Relaxed structures from a DFT study of interstitial Ta in BeO (P63mc)

They can include metastable forms and reference structures, such as a clean host or a free molecule. Learned potentials proposed many of the starting structures, and made any amorphous part.

A periodic cell (Be112O112Ta, charge +2, net moment 3 μB), relaxed in r2SCAN with forces of up to 0.14 eV/Å left:
225
Lattice="-1.3454 11.6517 -4.3705 -9.4179 6.991 4.3705 9.4179 -2.3303 8.741" pbc="T T T"
O -1.347 8.544 -2.713
O -2.683 10.861 -2.671
O -0.011 10.873 -2.723
O -4.026 13.23 -2.646
Be -1.325 10.077 -2.14
Be -2.679 12.43 -2.131
O 1.293 10.089 -0.573
O -0.018 3.091 -0.535
O -1.349 5.451 -0.526
O -2.698 7.767 -0.528
O -0.011 7.768 -0.527
O -4.046 10.091 -0.512
O -1.365 10.091 -0.521
O -5.386 12.424 -0.516
O -2.697 12.423 -0.513
O -6.722 14.758 -0.521
Be 0.046 1.571 0.022
Be -1.327 3.92 0.018
Be -2.696 6.22 0.009
Be -0.005 6.218 0.006
Be -4.038 8.537 0.021
Be -1.357 8.537 0.013
Be 1.327 8.542 -0.019
Be -5.391 10.868 0.024
Be -2.708 10.868 0.024
Be -0.047 10.88 0.003
Be -6.731 13.201 0.011
Be -4.043 13.204 0.019
Be -1.357 13.209 0.013
Be -8.069 15.532 -0.002
Be -5.387 15.543 0.02
O 3.981 8.133 1.52
O 2.313 11.098 1.512
O 1.317 3.854 1.648
O 2.636 6.117 1.649
O 1.357 8.56 1.65
O -6.732 13.201 1.649
O -8.081 15.539 1.639
O -0.015 1.541 1.651
O -4.038 3.883 1.659
O -1.353 3.888 1.662
O -5.374 6.209 1.656
O -2.698 6.21 1.658
O -0.011 6.213 1.657
O -6.705 8.537 1.661
O -4.036 8.537 1.663
O -1.357 8.538 1.658
O -8.064 10.88 1.659
O -5.39 10.871 1.662
O -2.724 10.87 1.66
O -0.108 10.884 1.653
O -9.407 13.231 1.653
O -4.046 13.2 1.656
O -1.37 13.216 1.653
O -5.389 15.546 1.684
Ta 4.006 10.097 1.877
Be 1.344 0.772 2.191
Be -2.694 3.146 2.244
Be -0.013 3.099 2.197
Be 2.676 3.101 2.179
Be -4.038 5.442 2.197
Be -1.356 5.446 2.197
Be 1.305 5.389 2.188
Be 4.025 5.396 2.175
Be 2.611 7.622 2.18
Be -5.372 7.761 2.195
Be -2.698 7.76 2.196
Be -0.022 7.763 2.186
Be -6.725 10.094 2.191
Be -4.053 10.092 2.195
Be -1.402 10.092 2.195
Be 1.192 10.128 2.182
Be -8.076 12.43 2.185
Be -5.391 12.422 2.186
Be -2.702 12.421 2.185
Be -0.04 12.451 2.182
Be -6.752 14.746 2.162
Be -4.028 14.748 2.163
Be -9.414 14.764 2.191
Be -8.09 17.081 2.163
Be 5.416 9.297 3.469
O 1.333 0.78 3.839
O 4.017 0.832 3.795
O -0.012 3.103 3.839
O 2.676 3.13 3.828
O 5.379 3.123 3.838
O -6.714 5.435 3.841
O -1.352 5.441 3.847
O 1.329 5.429 3.838
O 4.037 5.45 3.834
O 2.668 7.746 3.841
O -8.08 7.758 3.84
O -5.385 7.762 3.846
O -2.694 7.762 3.846
O -0.003 7.769 3.832
O -6.737 10.09 3.84
O -4.043 10.094 3.842
O -1.35 10.091 3.842
O 1.356 10.1 3.827
O -8.095 12.409 3.833
O -5.391 12.419 3.84
O -2.682 12.411 3.833
O 0.005 12.425 3.833
O -6.772 14.725 3.796
O -4.014 14.728 3.808
O -2.698 3.116 3.867
O -4.037 5.437 3.852
O 5.396 7.807 3.866
O 4.106 10.056 4.034
Be 3.877 -0.681 4.269
Be 5.375 1.574 4.347
Be -4.025 13.153 4.346
Be -5.401 15.385 4.266
Be 2.659 1.596 4.363
Be -1.346 3.889 4.379
Be 1.327 3.886 4.373
Be 4.028 3.884 4.369
Be -8.035 6.209 4.375
Be -5.375 6.215 4.376
Be -2.696 6.214 4.378
Be -0.008 6.215 4.371
Be 2.667 6.174 4.384
Be 5.386 6.155 4.392
Be -6.725 8.543 4.371
Be -4.039 8.545 4.367
Be -1.352 8.542 4.369
Be 1.312 8.541 4.378
Be -8.079 10.864 4.371
Be -5.388 10.86 4.372
Be -2.693 10.86 4.373
Be -0.018 10.879 4.376
Be 2.632 10.909 4.429
Be -6.756 13.163 4.361
Be -1.341 13.195 4.365
Be 3.888 8.437 4.543
Be 6.9 8.438 4.522
O 5.371 1.543 6.018
O 2.627 1.644 6.019
O -1.348 3.888 6.019
O 1.327 3.909 6.02
O 4.032 3.896 6.02
O 6.724 3.892 6.024
O -5.381 6.214 6.044
O -2.703 6.213 6.048
O -0.001 6.224 6.018
O 2.687 6.213 6.026
O 5.38 6.218 6.021
O -6.744 8.541 6.014
O -4.04 8.549 6.009
O -1.338 8.543 6.013
O 1.347 8.544 6.024
O -5.389 10.853 6.023
O -2.68 10.853 6.024
O 0.007 10.869 6.018
O 2.686 10.878 6.043
O -3.999 13.121 6.012
O -1.33 13.187 6.021
O 1.355 13.201 6.022
O -2.639 15.501 5.983
O 4.019 8.518 6.093
Be -4.002 14.643 6.41
Be -0.002 3.111 6.549
Be -1.334 5.436 6.532
Be -5.388 7.793 6.528
Be -2.693 7.793 6.529
Be -1.299 14.728 6.54
Be 3.935 0.898 6.551
Be 6.804 0.914 6.553
Be 5.375 3.129 6.556
Be 2.663 3.156 6.561
Be 8.095 3.158 6.562
Be -4.045 5.443 6.554
Be 1.337 5.443 6.556
Be 4.031 5.437 6.569
Be 6.728 5.436 6.569
Be 2.656 7.744 6.611
Be 5.378 7.743 6.611
Be -0.006 7.77 6.555
Be -4.036 10.094 6.551
Be -1.339 10.091 6.552
Be 1.335 10.093 6.575
Be 4.022 10.102 6.607
Be -2.662 12.387 6.554
Be 0.014 12.417 6.554
Be 2.691 12.438 6.579
O 8.041 -1.593 8.237
O 4.039 0.768 8.199
O 6.73 0.805 8.215
O 0.015 3.097 8.197
O 2.695 3.112 8.212
O 5.376 3.11 8.205
O -1.313 5.431 8.179
O 1.359 5.434 8.204
O 4.039 5.438 8.212
O -2.687 7.82 8.166
O 0 7.773 8.209
O 2.68 7.759 8.232
O -1.338 10.118 8.202
O 1.345 10.094 8.213
O -2.686 12.435 8.212
O 0.011 12.423 8.202
O -1.31 14.734 8.213
O -4.057 5.448 8.339
Be -2.577 6.303 8.64
Be 2.677 1.566 8.748
Be -1.321 3.867 8.687
Be 1.354 3.882 8.741
Be 4.035 3.89 8.748
Be 0.045 6.224 8.719
Be -1.326 8.584 8.732
Be -2.687 10.873 8.743
Be 0.009 10.879 8.745
Be 5.367 1.585 8.753
Be 2.699 6.206 8.757
Be 1.345 8.547 8.756
Be -1.319 13.17 8.751
Be 6.742 -0.599 8.914
O -2.377 6.462 10.266
O 1.364 3.874 10.396
O 0.083 6.218 10.383
O -1.295 8.633 10.392
Be -1.237 5.46 10.78
Be 2.708 3.103 10.928
Be 1.391 5.428 10.927
Be 0.023 7.789 10.921

A periodic cell (Be112O112Ta, charge +4, net moment 1 μB), relaxed in r2SCAN with forces of up to 0.23 eV/Å left:
225
Lattice="-1.3454 11.6517 -4.3705 -9.4179 6.991 4.3705 9.4179 -2.3303 8.741" pbc="T T T"
O -1.348 8.548 -2.717
O -2.698 10.872 -2.715
O -0.011 10.879 -2.725
O -4.043 13.207 -2.715
Be -1.35 10.094 -2.186
Be -2.683 12.423 -2.166
O 1.304 10.095 -0.564
O -0.008 3.104 -0.53
O -1.348 5.445 -0.522
O -2.692 7.771 -0.527
O -0.007 7.771 -0.528
O -4.039 10.096 -0.517
O -1.366 10.098 -0.539
O -5.386 12.426 -0.529
O -2.697 12.427 -0.531
O -6.728 14.766 -0.512
Be 1.317 8.534 -0.063
Be 0.026 1.565 0.019
Be -1.322 3.906 0.022
Be -2.688 6.229 0.011
Be -0.006 6.211 -0.002
Be -4.036 8.544 0.017
Be -1.361 8.548 -0.003
Be -5.383 10.872 0.02
Be -2.707 10.877 0.01
Be -0.07 10.897 -0.032
Be -6.729 13.2 0.01
Be -4.038 13.197 0.003
Be -1.363 13.214 -0.001
Be -8.082 15.542 -0.001
Be -5.381 15.525 -0.014
O 2.66 6.13 1.639
O 4.061 8.213 1.566
O 1.379 8.569 1.647
O -0.091 10.897 1.639
O 2.415 11.068 1.569
O -6.729 13.202 1.649
O -4.042 13.2 1.644
O -8.081 15.54 1.646
O -0.01 1.548 1.654
O -4.041 3.892 1.666
O -1.352 3.884 1.659
O 1.327 3.865 1.651
O -5.379 6.217 1.662
O -2.695 6.216 1.662
O -0.003 6.217 1.657
O -6.709 8.547 1.658
O -4.035 8.544 1.66
O -1.347 8.547 1.657
O -8.066 10.881 1.657
O -5.387 10.876 1.657
O -2.716 10.875 1.655
O -9.412 13.224 1.657
O -1.365 13.22 1.652
O -5.384 15.542 1.68
Ta 3.98 10.07 1.768
Be 2.608 7.588 2.108
Be 1.145 10.123 2.108
Be -6.76 14.738 2.138
Be -4.006 14.735 2.143
Be -8.11 17.081 2.139
Be 1.337 0.781 2.177
Be -2.691 3.12 2.205
Be -0.009 3.096 2.19
Be 2.679 3.104 2.178
Be -1.36 5.433 2.186
Be 1.308 5.385 2.183
Be 4.047 5.383 2.182
Be -4.038 5.453 2.195
Be -0.058 7.739 2.181
Be -5.375 7.774 2.191
Be -2.707 7.767 2.185
Be -6.723 10.1 2.191
Be -4.052 10.097 2.187
Be -1.412 10.097 2.185
Be -8.077 12.427 2.182
Be -5.383 12.42 2.177
Be -2.701 12.424 2.179
Be -0.044 12.471 2.182
Be -9.428 14.763 2.18
Be 2.673 9.315 3.566
O 1.338 0.786 3.836
O 4.023 0.829 3.8
O -2.698 3.105 3.845
O -0.007 3.109 3.837
O 2.679 3.13 3.833
O 5.382 3.117 3.841
O -6.728 5.443 3.844
O -1.354 5.433 3.84
O 1.338 5.448 3.839
O 4.033 5.445 3.838
O -0.035 7.749 3.836
O 5.42 7.729 3.836
O -8.073 7.769 3.841
O -5.386 7.77 3.845
O -2.7 7.767 3.841
O 2.691 7.82 3.839
O -6.732 10.099 3.839
O -4.039 10.096 3.838
O -1.341 10.091 3.84
O 1.389 10.079 3.84
O -8.088 12.417 3.832
O -5.381 12.423 3.836
O -2.681 12.413 3.832
O 0.003 12.429 3.839
O -6.756 14.732 3.805
O -4.003 14.727 3.799
O -4.04 5.44 3.865
O 3.994 10.08 3.875
Be 3.88 -0.67 4.161
Be -5.373 15.353 4.16
Be -5.399 6.229 4.346
Be -2.686 6.222 4.348
Be -6.747 13.139 4.337
Be 2.651 1.604 4.357
Be 5.381 1.589 4.352
Be -1.349 3.876 4.363
Be 1.327 3.88 4.374
Be 4.033 3.876 4.375
Be 2.685 6.111 4.412
Be 5.413 6.149 4.397
Be -8.07 6.222 4.369
Be -0.026 6.177 4.38
Be -4.047 8.55 4.361
Be -1.392 8.545 4.38
Be 6.777 8.536 4.398
Be -6.732 8.551 4.366
Be -8.077 10.864 4.369
Be -5.386 10.859 4.367
Be -2.707 10.866 4.372
Be -0.093 10.925 4.41
Be -4.018 13.15 4.356
Be -1.358 13.212 4.372
Be 1.144 8.43 4.535
Be 4.204 8.363 4.539
Be 2.618 11.118 4.539
O 5.377 1.539 6.026
O 2.641 1.628 6.021
O -1.346 3.888 6.012
O 1.328 3.913 6.022
O 4.033 3.894 6.026
O 6.728 3.888 6.028
O -5.383 6.217 6.049
O -2.697 6.216 6.043
O -0.006 6.223 6.023
O 2.69 6.224 6.019
O 5.384 6.213 6.029
O -6.739 8.547 6.015
O -4.037 8.548 6.013
O -1.344 8.54 6.023
O -5.383 10.855 6.023
O -2.678 10.851 6.021
O 0.005 10.875 6.018
O -4.001 13.129 6.018
O -1.342 13.203 6.023
O 1.344 13.215 6.032
O -2.712 15.545 6.023
O 1.328 8.538 6.064
O 4.046 8.53 6.059
O 2.681 10.899 6.061
Be -4.039 5.443 6.329
Be -1.331 5.423 6.532
Be -5.39 7.812 6.512
Be -2.7 7.796 6.532
Be 6.795 0.925 6.603
Be 3.961 0.976 6.582
Be -0.004 3.115 6.552
Be 8.092 3.149 6.57
Be 2.662 3.168 6.564
Be 5.385 3.153 6.567
Be 1.335 5.445 6.57
Be 4.045 5.44 6.578
Be 6.735 5.439 6.569
Be 2.687 7.749 6.611
Be 5.416 7.745 6.614
Be -0.037 7.751 6.608
Be -4.035 10.096 6.551
Be -1.348 10.091 6.568
Be 1.324 10.109 6.609
Be 4.048 10.107 6.598
Be -2.657 12.377 6.561
Be 0.002 12.44 6.572
Be 2.688 12.476 6.611
Be -3.906 14.598 6.579
Be -1.309 14.745 6.562
O 8.07 -1.559 8.216
O 4.022 0.838 8.211
O 6.719 0.785 8.22
O 0.006 3.109 8.21
O 2.683 3.133 8.214
O 5.383 3.121 8.211
O -1.317 5.43 8.19
O 1.356 5.447 8.209
O 4.039 5.444 8.213
O -2.685 7.803 8.191
O -0.007 7.768 8.23
O 2.688 7.769 8.22
O -1.336 10.108 8.208
O 1.341 10.101 8.219
O -2.678 12.413 8.211
O 0.003 12.432 8.207
O -1.339 14.757 8.203
O -4.044 5.438 8.454
Be -2.522 6.316 8.625
Be -1.32 3.871 8.721
Be -1.337 13.2 8.749
Be 6.82 -0.72 8.804
Be 2.648 1.62 8.768
Be 5.399 1.611 8.774
Be 1.346 3.902 8.75
Be 4.036 3.904 8.755
Be 0.048 6.22 8.753
Be 2.703 6.216 8.759
Be 1.35 8.549 8.764
Be -1.319 8.589 8.754
Be -2.68 10.872 8.75
Be 0.002 10.889 8.755
O 1.347 3.889 10.398
O 0.06 6.219 10.398
O -2.445 6.361 10.373
O -1.315 8.601 10.401
Be 2.694 3.123 10.935
Be 1.391 5.443 10.937
Be 0.028 7.786 10.937
Be -1.186 5.428 10.971

A periodic cell (Be112O112Ta, charge -4, net moment 1 μB), relaxed in r2SCAN:
225
Lattice="-1.3454 11.6517 -4.3705 -9.4179 6.991 4.3705 9.4179 -2.3303 8.741" pbc="T T T"
Ta -1.134 11.517 -4.007
O -4.054 13.249 -2.684
O -1.346 8.499 -2.603
O -2.694 10.956 -2.437
O -0.051 10.861 -2.258
Be -2.745 12.485 -2.066
Be -1.39 10.009 -2.05
O -0.098 3.532 -0.572
O -1.405 5.585 -0.53
O -2.74 7.799 -0.511
O 0.004 7.811 -0.497
O -4.068 10.093 -0.494
O 1.383 10.075 -0.469
O -5.363 12.407 -0.527
O -6.647 14.665 -0.538
O -1.396 10.065 -0.387
O -2.701 12.48 -0.441
Be -0.101 2.112 -0.032
Be -1.439 4.078 0.004
Be -2.74 6.286 0.002
Be -0.006 6.279 0.003
Be -1.375 8.536 0.042
Be -4.067 8.558 0.024
Be 1.355 8.55 0.026
Be -5.387 10.864 0.025
Be -2.718 10.875 0.033
Be -0.013 10.855 -0.013
Be 2.698 10.854 0.025
Be -6.708 13.166 0.01
Be -4.048 13.224 0.034
Be -8.01 15.452 -0.042
O -5.337 6.223 1.581
O 4.014 8.571 1.64
O -8.08 10.925 1.638
O -5.368 10.905 1.642
O 0.008 10.857 1.648
O -9.425 13.221 1.646
O -8.065 15.533 1.64
O -5.377 15.542 1.649
O -0.051 1.656 1.743
O -4.042 3.899 1.658
O -1.371 3.947 1.67
O 1.343 3.916 1.651
O -2.696 6.239 1.662
O -0.002 6.233 1.664
O 2.698 6.233 1.651
O -1.355 8.528 1.693
O 1.344 8.538 1.675
O -6.733 8.568 1.68
O -4.053 8.551 1.672
O -2.705 10.875 1.672
O 2.698 10.871 1.67
O -6.719 13.217 1.657
O -4.049 13.235 1.654
O -1.348 13.217 1.667
Be 2.697 3.098 2.132
Be 0.021 12.413 2.141
Be -2.699 3.142 2.2
Be -0.003 3.186 2.226
Be 4.076 5.439 2.178
Be -4.03 5.455 2.188
Be -1.352 5.483 2.202
Be 1.359 5.458 2.181
Be -5.433 7.77 2.208
Be -2.716 7.786 2.213
Be -0.002 7.776 2.208
Be 2.699 7.774 2.196
Be -4.056 10.106 2.209
Be -1.351 10.102 2.192
Be 1.349 10.095 2.193
Be 4.065 10.114 2.192
Be -5.38 12.441 2.212
Be -2.712 12.424 2.182
Be -8.075 12.467 2.192
Be -9.434 14.772 2.192
Be -6.727 14.772 2.186
Be -4.034 14.773 2.2
Be -8.1 17.079 2.216
Be 1.393 0.793 2.341
Be -6.729 10.14 2.255
O -6.336 5.174 3.6
O 0.066 12.385 3.724
O 5.31 2.992 3.838
O -2.669 3.122 3.846
O 2.665 3.099 3.828
O -3.94 5.43 3.84
O 3.928 5.401 3.831
O -1.329 5.465 3.849
O 1.327 5.45 3.838
Be -7.548 5.996 3.825
O -5.355 7.732 3.84
O 5.24 7.668 3.785
O 2.677 7.774 3.844
O -8.165 8.651 3.848
O -4.045 10.1 3.835
O -1.33 10.094 3.831
O 1.372 10.082 3.835
O 4.077 10.104 3.845
O -6.674 10.439 3.779
O -2.729 12.409 3.769
O -5.339 12.524 3.838
O -8.073 12.572 3.839
O -6.71 14.798 3.836
O -4.023 14.798 3.826
O 4.02 0.73 3.852
O 1.33 0.829 3.949
O -0.006 3.152 3.864
O -2.689 7.78 3.854
O 0.004 7.772 3.853
Be 6.758 7.85 3.934
Be 4.021 3.857 4.341
Be -5.32 6.182 4.341
Be -8.017 10.995 4.332
Be -1.332 13.105 4.304
Be 1.351 13.157 4.306
Be 5.36 1.51 4.37
Be -0.012 1.593 4.422
Be 2.702 1.563 4.384
Be -4.014 3.876 4.368
Be -1.344 3.913 4.388
Be 1.352 3.897 4.374
Be 5.303 6.086 4.365
Be -2.668 6.234 4.385
Be 0.007 6.225 4.383
Be 2.668 6.216 4.371
Be 1.354 8.543 4.381
Be 4.054 8.536 4.379
Be -4.078 8.558 4.383
Be -1.35 8.556 4.384
Be -5.366 10.937 4.367
Be -2.692 10.876 4.42
Be 0.005 10.868 4.378
Be 2.713 10.859 4.366
Be -3.997 13.228 4.37
Be -6.698 13.251 4.366
Be -5.366 15.556 4.369
Be -6.953 7.952 4.495
O -1.268 12.675 5.722
O 1.4 13.082 5.92
O 6.704 -0.714 6.025
O 2.719 1.558 6.007
O 5.366 1.558 6.02
O -1.346 3.898 6.022
O 1.349 3.884 6.02
O 4.031 3.894 6.005
O 6.697 3.864 6.03
O -5.389 6.176 6.019
O -2.687 6.207 6.028
O 0.01 6.206 6.025
O 2.685 6.208 6.026
O 5.361 6.227 6.034
O -4.066 8.487 6.026
O -1.334 8.492 6.023
O 1.374 8.502 6.027
O 4.045 8.541 6.029
O -2.721 10.689 5.992
O 0.074 10.73 6.015
O 2.722 10.832 6.013
O -5.376 10.879 6.028
O -4.033 13.233 5.979
O -2.77 15.692 5.966
O -6.727 8.506 6.092
Be 2.703 3.105 6.538
Be 5.369 3.114 6.543
Be 8.05 3.157 6.546
Be 6.725 5.437 6.51
Be -1.364 10.084 6.535
Be 0.008 12.331 6.475
Be 2.71 12.38 6.547
Be -4.037 14.768 6.488
Be 4.049 0.771 6.552
Be 6.716 0.817 6.562
Be -0.006 3.106 6.573
Be -4.037 5.436 6.56
Be -1.339 5.448 6.567
Be 1.349 5.431 6.578
Be 4.033 5.448 6.561
Be -5.389 7.733 6.566
Be 2.706 7.749 6.573
Be -2.699 7.764 6.553
Be 0.009 7.759 6.563
Be 5.401 7.786 6.578
Be 1.375 10.046 6.567
Be -4.036 10.068 6.557
Be 4.05 10.086 6.565
Be -2.544 12.665 6.702
Be -1.239 15.212 6.816
O -1.917 13.93 7.383
O 8.111 -1.117 8.205
O 4.064 0.758 8.185
O 6.679 0.893 8.221
O -0.019 3.085 8.182
O 2.717 3.08 8.152
O 5.361 3.135 8.194
O -4.018 5.45 8.21
O 1.34 5.423 8.21
O 4.011 5.449 8.205
O -1.331 5.469 8.188
O -2.692 7.762 8.201
O 0.004 7.776 8.2
O 2.684 7.76 8.219
O -1.349 10.086 8.198
O 1.362 10.084 8.213
O -3.003 12.174 8.203
O 0.069 12.413 8.158
Be -0.972 13.729 8.637
Be 5.349 1.596 8.741
Be 1.339 3.816 8.72
Be 4.028 3.903 8.706
Be -1.35 8.559 8.728
Be -2.754 10.807 8.725
Be -0.027 10.906 8.721
Be 6.731 -0.688 8.767
Be -1.329 3.913 8.756
Be -2.671 6.225 8.758
Be 0.014 6.223 8.764
Be 2.661 6.203 8.797
Be 1.344 8.55 8.752
O 1.421 3.674 10.251
O -0.005 6.307 10.369
O -1.378 8.594 10.371
Be 2.782 2.987 10.728
Be -0.012 7.867 10.903
Be -1.299 5.523 10.987
Be 1.284 5.543 11.212

A periodic cell (Be52O52Ta, charge +5), relaxed in r2SCAN with forces of up to 0.63 eV/Å left:
105
Lattice="6.7271 6.991 0 -2.6908 9.3213 0 4.0363 2.3303 8.741" pbc="T T T"
Be 0.028 6.252 0.019
Be -0.025 10.9 0.016
Be 4.044 13.246 0.027
Be 1.229 8.546 0.185
Be 4.011 8.484 0.166
Be 2.615 10.998 0.18
Be 5.478 11.017 0.173
O 1.358 3.88 1.603
O 4.049 3.905 1.619
O 2.716 6.247 1.596
O 5.401 6.247 1.591
O -1.327 8.566 1.623
O 6.725 8.557 1.594
O 0.002 10.877 1.645
O 1.357 8.541 1.715
O 4.04 8.544 1.696
O 2.691 10.911 1.739
O 5.414 10.916 1.73
O 4.053 13.223 1.669
O 0.021 6.221 1.75
Be 2.729 3.089 2.133
Be 1.427 5.41 2.093
Be 4.083 5.451 2.128
Be 4.059 14.802 2.145
Be -0.007 7.839 2.186
Be 2.701 7.783 2.212
Be 5.407 7.772 2.184
Be -1.334 10.108 2.164
Be 1.345 10.119 2.23
Be 4.027 10.113 2.223
Be 6.757 10.073 2.151
Be 2.684 12.464 2.199
Be 5.358 12.457 2.157
O 2.732 3.074 3.773
O 1.444 5.403 3.817
O 4.096 5.448 3.773
O 8.101 7.743 3.812
O 0.042 7.765 3.836
O 2.726 7.789 3.819
O 5.403 7.775 3.813
O 4.058 10.111 3.848
O 6.752 10.055 3.785
O 2.679 12.448 3.836
Be 6.851 13.222 3.817
O 4.068 14.792 3.784
O 1.378 10.081 3.852
O 5.441 12.445 3.948
Be 1.386 3.792 4.162
Be 2.803 6.264 4.186
Be 5.42 10.767 4.239
Be 4.024 3.9 4.274
Be 5.435 6.246 4.309
Be 6.764 8.478 4.315
Be 0.031 10.827 4.312
Be 3.899 13.317 4.281
Be 1.388 8.544 4.375
Be 4.073 8.557 4.357
Be 2.696 10.882 4.363
Be 5.421 15.525 4.352
Be 5.385 12.527 5.552
O 8.085 10.576 5.84
O 2.953 6.398 5.884
O 4.045 13.226 5.93
O 3.933 3.964 5.991
O 5.513 6.228 5.981
O 6.76 8.449 5.983
O 1.401 8.493 6.042
O 4.11 8.61 6.026
O 2.714 10.892 6.023
O 5.435 10.914 6.01
O 5.474 15.454 6.013
O 6.781 17.753 5.983
O 6.854 12.923 6.282
Be 6.735 9.894 6.439
Be 2.824 2.862 6.489
Be 4.336 5.456 6.514
Be 8.116 7.689 6.521
Be 5.418 7.762 6.536
Be 1.393 10.054 6.544
Be 4.135 14.75 6.545
Be 2.789 7.927 6.581
Be 4.03 10.122 6.57
Be 2.773 12.402 6.554
Be 6.794 14.794 6.631
Ta 8.628 12.145 6.727
Be 6.05 11.727 7.257
O 3.947 5.471 8.114
O 9.345 10.238 8.082
O 6.714 10.316 8.073
O 6.733 5.442 8.181
O 2.722 7.801 8.232
O 5.395 7.795 8.203
O 8.077 7.795 8.168
O 4.047 10.121 8.228
O 2.678 12.464 8.163
O 6.746 14.774 8.239
O 8.075 17.114 8.19
O 5.382 12.428 8.383
O 8.083 12.501 8.498
Be 4.05 3.898 8.726
Be 5.441 6.247 8.723
Be 6.742 8.484 8.729
Be 9.42 8.492 8.731
Be 2.676 10.904 8.736
Be 5.383 15.551 8.737

A periodic cell (Be52O52Ta, charge +5), relaxed in r2SCAN with forces of up to 0.26 eV/Å left:
105
Lattice="6.7271 6.991 0 -2.6908 9.3213 0 4.0363 2.3303 8.741" pbc="T T T"
O 1.43 3.897 1.634
O 4.049 3.93 1.629
O 2.693 6.171 1.616
O 5.428 6.169 1.626
O 0.074 6.301 1.636
O 4.055 8.302 1.597
O -1.324 8.562 1.633
O 6.692 8.58 1.629
O -0.06 10.909 1.617
O 2.501 11.009 1.605
O 5.725 11.069 1.574
O 4.081 13.162 1.63
O 1.41 8.604 1.661
Ta 4.154 10.156 1.738
Be 2.616 7.612 2.076
Be 1.164 10.136 2.082
Be 2.735 3.144 2.164
Be 1.368 5.427 2.163
Be 4.053 5.448 2.16
Be 5.51 7.629 2.193
Be 0.002 7.809 2.166
Be -1.359 10.098 2.162
Be 6.951 10.074 2.201
Be 2.665 12.612 2.198
Be 5.493 12.624 2.199
Be 4.076 14.757 2.16
Be 2.592 9.262 3.582
O 3.922 10.023 3.719
O 2.715 3.11 3.821
O 1.354 5.448 3.844
O 4.037 5.47 3.816
O 5.437 7.738 3.808
O -0.044 7.754 3.822
O 2.688 7.799 3.823
O 8.087 7.773 3.808
O 1.369 10.08 3.826
O 6.747 10.1 3.814
O 5.394 12.422 3.812
O 2.696 12.485 3.812
O 4.048 14.75 3.802
Be 1.388 3.881 4.351
Be 4.023 3.937 4.362
Be 2.706 6.163 4.366
Be 5.418 6.169 4.366
Be 6.769 8.534 4.377
Be -0.074 10.921 4.386
Be 5.56 10.967 4.422
Be 4.056 13.243 4.378
Be 6.723 13.209 4.357
Be 5.334 15.547 4.364
Be 4.21 8.351 4.488
Be 1.086 8.459 4.54
Be 2.586 11.122 4.505
O 4.054 3.895 5.986
O 2.697 6.23 6.019
O 5.404 6.222 5.99
O 4.062 8.548 6.005
O 6.741 8.55 5.997
O 1.335 8.553 6.04
O 9.436 8.55 5.989
O 2.699 10.897 6.019
O 5.388 10.879 5.976
O 8.086 10.889 6.021
O 4.048 13.214 6
O 6.738 13.212 6.027
O 5.392 15.549 5.995
Be 8.082 12.436 6.308
Be 2.736 3.103 6.512
Be 4.095 5.429 6.505
Be 2.704 7.804 6.534
Be 8.086 7.774 6.54
Be 4.052 10.114 6.547
Be 6.726 10.078 6.515
Be 5.359 12.435 6.52
Be 4.056 14.773 6.537
Be 5.428 7.751 6.566
Be 1.342 10.125 6.578
Be 2.706 12.471 6.569
Be 6.697 14.787 6.563
O 4.096 5.434 8.149
O 6.759 5.45 8.18
O 2.729 7.82 8.156
O 5.397 7.768 8.188
O 8.092 7.785 8.18
O 4.063 10.126 8.181
O 6.72 10.094 8.165
O 9.455 10.085 8.157
O 2.696 12.442 8.189
O 5.371 12.435 8.169
O 6.74 14.793 8.181
O 8.1 17.095 8.194
Be 2.892 6.324 8.485
Be 8.094 10.714 8.522
O 8.111 12.45 8.468
Be 6.598 13.301 8.546
Be 4.06 3.883 8.691
Be 5.444 6.224 8.711
Be 6.738 8.508 8.69
Be 9.449 8.518 8.711
Be 4.092 8.595 8.711
Be 2.708 10.893 8.717
Be 5.386 10.888 8.667
Be 4.002 13.239 8.692
Be 5.38 15.577 8.714
Be 8.1 15.565 8.701
